A (001) surface slab of TiSi₂ (thickness ~9 Å, Ta replacing the outermost Ti atoms) was studied in LDA, where its DOS within ~0.2 eV of E_F equals 0.682 states/eV per atom. A (101)-oriented surface of NiIn₂ [I4/mcm] (10.3 Å thin film) was studied in GGA-PBE, where its calculated E_gap equals 0.00 eV. A 2D slab of NbSe₂ [P6₃/mmc] (2-layer stack) was studied in LDA, where its vacuum work function equals 5.83 eV. As measured, NbSe2 (P63/mmc) has a work function of 5.9 eV. Within PBE0@PBE, the (010) surface of Ta2O5 [Pmmn] (13.1 Å film) is found to have a calculated E_gap of 3.51 eV. In experiments on bulk Ta2O5 (phase not stated), the band gap is 4.2 eV (300 K). Within GGA-PBE, a substitutional Sb impurity at the Te site (SbTe) (site 4 of 5) in Cd₂Mn₃Te₅ [Cm] (1/15 substitution) (remark: not the ground state) is found to have a total spin magnetic moment of the cell of 44 μ_B and a highest spin magnetic moment among all atomic sites of 4.793 μ_B. vacancy-ordered double perovskite K₂OsBr₆ was studied in GGA-PBEsol, where its spin polarization near the Fermi level equals -61.99 % and its highest spin magnetic moment among all atomic sites equals 1.287 μ_B. Within GGA-PBE, a 2D slab of HfZrTaSe₆ is found to have a vacuum work function of 4.97 eV. Within GGA-PBE, the (11-20) surface of Ga2Al3Sb5 [R3m] (8.8 Å film) is found to have an electron affinity (EA) of 3.99 eV. A neutral Zr vacancy (site 2 of 2) in Zr4WC5 [R-3m] (30-atom cell) was studied in GGA-PBEsol, where its mean outward relaxation of the nearest neighbours around the defect equals 0.117 Å and its largest atomic shift in the host crystal equals 0.121 Å. Li₂AgF₅ [Cmcm] was studied in PET-MAD-S 1.6 (machine-learned potential), where its cell volume per atom equals 13.2 Å3/atom. A (100)-oriented surface of Ga₂AlPAs₂ [I4̄m2] (4.0 Å thin film) was studied in HSE06@PBE, where its electron affinity (EA) equals 3.41 eV. A 2D slab of SnBiSbTe₄ [R3m] (2-layer stack) was studied in r²SCAN (remark: doubtful), where its electron affinity (EA) equals 4.34 eV. Within PBEsol+D3(BJ), a neutral S interstitial in Ga4TeSe2S [P3m1] (32-atom cell, from the pure elements) (remark: doubtful: it includes the strain energy of another functional's geometry) is found to have a formation energy E_f of 0.06 eV. Within revPBE, a (100)-oriented surface of monoclinic ZrO₂ (5.1 Å thin film) (remark: doubtful: it includes the strain energy of another functional's geometry) is found to have a surface energy per unit area of 1.22 J/m2. Experimentally, ZrO2 (monoclinic, P21/c) has a mean surface energy of 3.4 J/m² (surface enthalpy, anhydrous surface, averaged over facets, calorimetry on nanoparticles). Within GGA-PBEsol, a substitutional Si impurity at the Al site (SiAl) in delafossite CuAlO₂ [R3̄m] (1/7 substitution) is found to have a lattice parameter a of 2.824 Å, a cell parameter along the c axis of 17.24 Å, an average nearest-neighbor distance at the 6-coordinate dopant site of 1.809 Å and a change in average atomic volume of -0.082 %. Within r2SCAN+D3(BJ)-ATM, a (001)-oriented surface of scheelite-type ThGeO₄ (14.3 Å thin film) is found to have a surface energy per unit area of 1.21 J/m2. Within GGA-PBE, ZnCd₃Te₂Se₂ [Fmm2] is found to have a transverse sound velocity v_t of the polycrystalline aggregate of 1.722 km/s and a Debye characteristic temperature from elastic data of 182.6 K. A sheet of BiSbSe3 [R3m] (3 layers) was studied in HSE, where its calculated smallest direct gap equals 0.558 eV. TiSe [Pnma] was studied in GGA-PBEsol, where its DOS within ~0.4 eV of E_F equals 0.614 states/eV per atom. Within PBE+D3(BJ), VSn₄S₅Se₅ [Cm] is found to have a formation energy per atom of -0.47 eV per atom. Within GGA-PBE, a substitutional F impurity at the O site (FO) (next to 1 Hf and 1 Pb) in Ba₂PbHfO₆ [P4/mmm] (1/24 substitution) is found to have a substitution energy E_sub of -1.28 eV. Within GGA-PBE, the (10-10) surface of wurtzite SiGe [P63mc] (13.6 Å film, hydrogen-capped) (remark: doubtful: it includes the strain energy of another functional's geometry) is found to have an excess energy per unit surface area vs. the bulk and free H₂ molecules of 0.237 J/m2. In₄AlAs₅ [R3m] was studied in PET-OMAD-S (machine-learned potential) (remark: without LO-TO splitting), where its highest phonon wavenumber at q = 0 (without LO–TO splitting) equals 347 cm⁻¹. The (100) surface of LaSiGeTaO8 [I-4m2] (10.4 Å film) was studied in r²SCAN, where its nearest-neighbor distance averaged over all atoms equals 1.774 Å, its film thickness measured between the outermost atomic centers equals 9.302 Å and its shortest interatomic distance d_min equals 1.624 Å.